First-principles data

When the (100) surface of NbPt6Ni2 [C2/m] (5.5 Å film) is calculated with HSE12s, the density of states within about 0.2 eV of the Fermi level is 0.553 states/eV per atom.
We ran LDA on the (11-20) surface of TiSi2C3 [P3m1] (4.7 Å film) and found that its work function is 4.57 eV.
When a (001)-oriented surface of ordered Ta0.8Nb0.2C [I4/m] (4.4 Å thick film) is calculated with HSE06 (remark: doubtful), the density of states within about 0.2 eV of the Fermi level is 0.224 states/eV per atom.
We ran GGA-PBEsol on NiAs-type IrSn and found that its volume is 19.2 Å³/atom. Measurements on it find a volume of 19.05 Å³/atom (diffraction).